Calculated properties

formula & space group & case & theory & remark & result & experimental value \\
\hline
tetragonal Cd$_{2}$SnSiAs$_{4}$ & I$\bar{4}$, No. 82 & - & r2SCAN+rVV10 & - & crystallographic density D$_{x}$ 5.41 g/cm^3; E$_{compound}$ − E$_{competing}$ phases 2 meV/atom; cohesive energy 3.08 eV atom⁻¹ & - \\
orthorhombic MgSiAsP(0 1 2) surface & I2$_{1}$2$_{1}$2$_{1}$, No. 24 & - & r2SCAN & - & ionization potential 5.42 eV & - \\
orthorhombic Bi$_{3}$InO$_{7}$(0 1 1) surface & C222$_{1}$, No. 20 & - & r2SCAN & perhaps lowered by a distortion & γ$_{surf}$ 0.51 J m-2 & - \\
orthorhombic Sc$_{3}$Ag$_{4}$Al$_{4}$ & Immm, No. 71 & - & r2SCAN & - & crystallographic density D$_{x}$ 5.54 g/cm^3; E$_{compound}$ − E$_{competing}$ phases 36 meV/atom; cohesive energy 3.79 eV atom⁻¹; N(E$_{F}$) 0.51 per eV per atom & - \\
A15 Zr$_{3}$Sn & Pm$\bar{3}$n, No. 223 & - & r2SCAN & - & V/N 22.4 Å^3/atom & volume 22.31 Å³/atom (diffraction) \\
tetragonal LiZn$_{2}$GaSe$_{4}$ & I$\bar{4}$2m, No. 121 & - & a hybrid's calculation of manganese's light (HSE06 ΔSCF on r2SCAN+U's structure, scaled to measurement) & - & photon energy of Mn(II) emission 2.101 eV & - \\
SrAgP & P63/mmc & - & HSE06 & - & calculated lowest direct bandgap 0.89 eV; calculated band gap with SOC 0.88 eV & - \\
Mo2O3 & P4/mbm & (210) surface & r2SCAN & - & γ$_{surf}$ 0.64 J m-2 & - \\
hexagonal Hf$_{3}$Cu$_{4}$Ge$_{2}$(11$\bar{2}$0) surface & P$\bar{6}$2m, No. 189 & - & r2SCAN & - & γ$_{surf}$ 2.02 J m-2 & - \\
tetragonal Mg$_{3}$HgTe$_{4}$ & I$\bar{4}$2m, No. 121 & - & the study of doping limits (r2SCAN+rVV10, against HSE06's band edges) & - & p-type Fermi level limit above E$_{v}$ 0.30 eV; upper limit of the Fermi level under n-type doping, measured down from the CBM 0.34 eV; lesser of the p-type doping limit above E$_{V}$ and the n-type doping limit below E$_{C}$ 0.30 eV & - \\
tetragonal TiV$_{2}$N & I4/mmm, No. 139 & neutral N vacancy, N-rich & r2SCAN & - & defect formation enthalpy ΔH$_{f}$ 4.44 eV & - \\
brownmillerite Sr$_{2}$ScGaO$_{5}$ & - & - & r2SCAN+rVV10 & - & crystallographic density D$_{x}$ 4.86 g/cm^3; E$_{compound}$ − E$_{competing}$ phases -27 meV/atom; cohesive energy 5.93 eV atom⁻¹ & - \\
orthorhombic Sc$_{2}$Se$_{2}$S & Fddd, No. 70 & no spin & r2SCAN+rVV10 & - & formation enthalpy -2.05 eV atom⁻¹ & - \\
HfNbB2 & Amm2 & - & LDA & - & net magnetization 0.00 μ_B/atom & - \\
hexagonal Sc$_{6}$CoBi$_{2}$ & P$\bar{6}$2m, No. 189 & - & r2SCAN+rVV10 & - & V/N 22.6 Å^3/atom & - \\
cubic Ca$_{6}$HfO$_{8}$ & Fm$\bar{3}$m, No. 225 & - & r2SCAN0 & - & V/N 14.3 Å^3/atom & - \\
trigonal Y$_{4}$ZrSi$_{3}$ & P$\bar{3}$1m, No. 162 & - & r2SCAN & - & V/N 23.5 Å^3/atom & - \\
triclinic ZnGa$_{3}$ON$_{3}$ & P1, No. 1 & - & r2SCAN & - & crystallographic density D$_{x}$ 6.00 g/cm^3; E$_{compound}$ − E$_{competing}$ phases 32 meV/atom; cohesive energy 4.27 eV atom⁻¹ & - \\
monoclinic K$_{2}$Ni$_{2}$TeO$_{6}$ & C2/m, No. 12 & start: r²SCAN & spin-polarised G0W0 from r2SCAN & - & lowest empty d level relative to the conduction band minimum (G0W0 on top of r²SCAN) 1.35 eV & - \\
Ti6AuZn & Fm-3m & - & r2SCAN & - & crystallographic density D$_{x}$ 6.88 g/cm^3; E$_{compound}$ − E$_{competing}$ phases 84 meV/atom; cohesive energy 4.30 eV atom⁻¹; N(E$_{F}$) 1.00 per eV per atom & - \\
orthorhombic Pd$_{4}$Au$_{3}$Pb & Fmmm, No. 69 & - & r2SCAN & - & formation enthalpy -0.20 eV atom⁻¹ & - \\
TmNi3Ga2(30-31) slab & P6/mmm & - & r2SCAN & - & adsorption energy of the undissociated H$_{2}$S molecule with the r²SCAN meta-GGA -0.94 eV & - \\
monoclinic Ag$_{2}$CdGeSe$_{3}$S & Cm, No. 8 & - & HSE06+D3 & - & net magnetization 0.00 μ_B/atom & - \\
tetragonal MgBeSi$_{2}$P$_{4}$ & I$\bar{4}$, No. 82 & - & HSE06 & - & formation enthalpy -0.42 eV atom⁻¹ & - \\